First-principles data

compound; space group; case; theory; remark; result; observed
Ba5Pb2Pd; Fmmm; -; r2SCAN meta-GGA; -; volume per atom 41.8 Å³/atom; -
BaMoRe2As3; Pm; -; GGA-PBE; -; enthalpy of formation -0.48 eV per atom; -
BaBrP; Cmcm; -; GGA-PBE; -; enthalpy of formation -1.41 eV per atom; -
Ba2CrO6Os; P-6m2; -; r2SCAN meta-GGA; -; volume per atom 13.4 Å³/atom; -
Br2Cr; C2/m; double counting: following, kelvin: 600; PBEsol+DMFT at 600 K, paramagnetic; -; "paramagnetic bandgap E_g calculated with DMFT 1.1 eV; largest long-lived local moment along one axis in paramagnetic DMFT 4.0 μ_B; maximum instantaneous local moment along a single axis (DMFT) 4.05 μ_B"; -
H4Ni4Rh; I4/m; -; r2SCAN meta-GGA; the magnetic order is undecided; net spin moment 0.18 Bohr magnetons per atom; -
BiLi5S4; R-3m; -; HSE06 hybrid DFT; -; calculated minimum direct band gap 2.11 eV; -
Fe2OsO6; P-31m; substrate: sapphire(0001); r2SCAN+U; -; "film strain on (0001) sapphire in the best-matching simple epitaxial relationship 3.9 %; ε_misfit (best symmetry-preserving match on α-Al₂O₃(0001)) 3.9 %; ε_misfit (best simple symmetry-preserving match on α-Al₂O₃(0001)) 3.9 %; minimal coincident interface area (MCIA) with sapphire(0001) within 2% strain 235 Å²"; -
Au3CsTe2; P-3m1; -; r2SCAN+rVV10; -; net spin moment 0.00 Bohr magnetons per atom; -
BaC2FeO6; R-3m; -; r2SCAN meta-GGA; -; calculated VBM–CBM gap 0.97 eV; -
cheremnykhite (O14Pb3TeV2Zn3); -; -; r2SCAN meta-GGA; -; r2SCAN high-frequency relative permittivity 4.24; -
H5Li2RbSr; P4/mmm; -; GGA-PBE; -; net spin moment 0.00 Bohr magnetons per atom; -
Cl6CrMn2; Pnnm; -; r2SCAN+U; -; energy above the lowest-energy combination of other phases 27 meV/atom; -
chalcopyrite As2GeZn; I-42d; -; HSE06 hybrid DFT; -; volume per atom 22.8 Å³/atom; volume = 22.40 Å³/atom (diffraction)
Mn2O6V; P42/mnm; -; r2SCAN+U; -; calculated VBM–CBM gap 0.26 eV; -
CoLaO3; P-1; -; HSE06 hybrid DFT; -; "largest site-resolved magnetic moment 3.02 μ_B; magnetization 0.41 T; energetic preference for ferromagnetism over the lowest-lying alternative ordering 19 meV per magnetic atom"; CoLaO3 (phase not stated): saturation moment per atom = 0.14 μB (film, 10 K, epitaxially strained on LSAT(111))
ThCr2Si2-type KNi2Se2; -; -; r2SCAN meta-GGA; -; volume per atom 20.2 Å³/atom; volume = 20.49 Å³/atom (300 K, diffraction)
FeNi2O6Ta; R3; -; r2SCAN+U; -; calculated minimum direct band gap 2.62 eV; -
ZrOS; P3m1; -; HSE06 hybrid DFT; -; calculated VBM–CBM gap 2.65 eV; -
Ta5Re3Ni4; P4/mmm; -; r2SCAN meta-GGA; -; enthalpy of formation -0.41 eV per atom; -
Cl3InNi; I4/mcm; transition: Néel; r2SCAN+U+rVV10 fit to orders; -; "paramagnetic Curie temperature θ_p by total-energy mapping of magnetic orders -623 K; magnon bandwidth W from a fit to the energies of magnetic configurations 135 meV; spin-wave velocity v_sw from exchange constants fitted to different magnetic orders 57.2 km s⁻¹"; -
FeO4P; I-4; start: HSE06; G0W0 from HSE06; -; "G₀W₀(HSE06) fundamental gap 6.53 eV; minimum direct quasiparticle gap within a single spin channel (G_0W_0, HSE06 starting point) 6.57 eV; splitting between majority- and minority-spin conduction band edges in HSE06-based G0W0 0.00 eV; valence band edge spin splitting (HSE06+G0W0) 0.00 eV"; -
KLuCo2O5; P4/mmm; -; r2SCAN linear response; -; "magnon band width W_mag (linear-response method) 251 meV; θ_CW (linear response) -1760 K; spin-wave velocity v_sw from linear-response theory 81.2 km s⁻¹"; -
Br11CsNb4; Pmma; -; a test of r2SCAN+rVV10's magnetic order (no splitting calculated); -; HSE06-calculated average altermagnetic (AM) splitting of opposite-spin bands 0.000 eV; -
GeH4; Imm2; -; r2SCAN+D4; -; volume per atom 11.6 Å³/atom; -
ordered Rb1.5K0.5Se; R-3m; -; r2SCAN meta-GGA; -; calculated VBM–CBM gap 1.44 eV; -
Ag2HgSnTe4; I-42m; -; r2SCAN meta-GGA; -; "mass per unit volume 6.38 g/cm³; energy above the lowest-energy combination of other phases -11 meV/atom; cohesive energy (E_coh) 2.50 eV per atom; N(E_F) 0.007 per eV per atom"; -
CrF6LiV; P321; -; r2SCAN+U; -; mass per unit volume 3.74 g/cm³; -
Ba2ScTaS6; P21/c; -; GGA-PBE; -; "mass per unit volume 4.76 g/cm³; energy above the lowest-energy combination of other phases 18 meV/atom; cohesive energy (E_coh) 5.15 eV per atom"; -
ErScO3; Pnma; -; GGA-PBE; -; volume per atom 12.3 Å³/atom; -
Ti6HgAlN2; Fm-3m; -; r2SCAN meta-GGA; -; net spin moment 0.00 Bohr magnetons per atom; -
Cl6LaY; P21/m; -; r2SCAN meta-GGA; -; enthalpy of formation -2.69 eV per atom; -